Computed values

When bismuth chromite (No. 2) is calculated with r²SCAN+U, the cell volume per atom is 14 Å³/atom. In the lab, BiCrO3 (C2/c) shows a volume of 11.77 Å³/atom (80 K, diffraction).
When K₂Li₂Ba₄Ag₄Po₃Te₉ (No. 25) is calculated with r²SCAN, the cell volume per atom is 32 Å³/atom.
When LaCdScO₄ (No. 62) is calculated with r²SCAN, the cell volume per atom is 13 Å³/atom.
When CdGa4ON4 (R3m) (no spin) is calculated with r²SCAN, the cell volume per atom is 12 Å³/atom.
When Nb₅TcNi₂B₆ (No. 8) is calculated with r²SCAN, the cell volume per atom is 11 Å³/atom.
We ran r²SCAN on ZrCoB4 (Cmmm) and found that its cell volume per atom is 9 Å³/atom.
We ran r²SCAN on hafnium monosilicide (No. 63) and found that its cell volume per atom is 17 Å³/atom. When HfSi (Pnma) is measured, the volume is 16.97 Å³/atom (diffraction).
We ran r²SCAN on DyCuSi (No. 194) and found that its cell volume per atom is 18 Å³/atom. Measurements on it find a volume of 18.40 Å³/atom (diffraction).
When NiBe₃ (No. 71) is calculated with r²SCAN, the cell volume per atom is 8 Å³/atom.
When Y₄Si₃ (No. 220) is calculated with HSE, the cell volume per atom is 24 Å³/atom.
When Ba₃PCl₃ (No. 221) is calculated with r²SCAN+rVV10, the cell volume per atom is 37 Å³/atom.
We ran r²SCAN+rVV10 on InGaS₂ (No. 186) and found that its cell volume per atom is 24 Å³/atom.
When Ti5CuBi3 (P63/mcm) is calculated with r²SCAN, the cell volume per atom is 19 Å³/atom.
When Sc₃HfN₄ (No. 65) is calculated with r²SCAN+rVV10, the cell volume per atom is 11 Å³/atom.
We ran r²SCAN+U on Ni₅O₇ (No. 12) and found that its cell volume per atom is 10 Å³/atom.
When D022 VPt₃ (No. 139) is calculated with r²SCAN, the cell volume per atom is 15 Å³/atom. Measurements on it find a volume of 14.58 Å³/atom (diffraction).
We ran r²SCAN+rVV10 on Ga₄Ge₂As₄H₅BrCl₄ (No. 156) and found that its cell volume per atom is 22 Å³/atom.
When Ga₂SeS₂ (No. 160) is calculated with HSE06+D3, the cell volume per atom is 20 Å³/atom.
When Mg₃Zn₃Mn₂Mo₇ON₁₄ (No. 156) is calculated with r²SCAN, the cell volume per atom is 10 Å³/atom.
We ran r²SCAN+rVV10 on CsKHgGe (Pnma) and found that its cell volume per atom is 36 Å³/atom.
We ran GGA-PBEsol on Zr₂NbVZn (No. 107) and found that its cell volume per atom is 18 Å³/atom.
We ran r²SCANh on TeSe (P3121) and found that its cell volume per atom is 33 Å³/atom.
When Y₃PN₄ (No. 160) is calculated with r²SCAN, the cell volume per atom is 14 Å³/atom.
When In₂Sb₂Te₃ (No. 166) is calculated with rev-vdW-DF2, the cell volume per atom is 31 Å³/atom.